Simulation summary

MnCoNi2 in I4/mmm, (100) surface, 3.5 Å film by r²SCAN -> calculated band gap E_g 0.00 eV
Cd8O5SeTe2 in Pmm2 by HSE -> calculated band gap E_g 0.00 eV
PtNi2 in C2/m by r²SCAN -> calculated band gap E_g 0.00 eV
RhSb3Se6S2 in C2/m by HSE06+D3(BJ) -> calculated band gap E_g 0.00 eV
TiCu2Al in P63/mmc by HSE -> calculated band gap E_g 0.00 eV
tin diselenide in R-3m, freestanding sheet, 1 ML by r²SCAN -> calculated band gap E_g 1.15 eV [measured: bulk SnSe2 (P-3m1): optical gap = 1.21 eV (300 K, piezoreflectance)]
Zr3Pt2AuAl3 in P-62m by HSE12s -> calculated band gap E_g 0.00 eV
BaAu5 in P6/mmm, (10-10) surface plane, thickness t = 8.0 Å by HSE -> calculated band gap E_g 0.00 eV [measured: bulk BaAu5 (P6/mmm): band gap = 0 eV (a metal, no gap)]
Ba2CaLa3Ge3Sn3 in C2 by HSE -> calculated band gap E_g 0.00 eV
Al3P2Sb in Imm2, (100) surface plane, thickness t = 12.1 Å by optB86b-vdW -> calculated band gap E_g 1.07 eV
Y5PtZn4 in P4/mmm, (110) surface plane, thickness t = 7.5 Å by HSE -> calculated band gap E_g 0.00 eV
imiterite Ag2HgS2, (010) surface plane, thickness t = 11.8 Å by HSE -> calculated band gap E_g 1.66 eV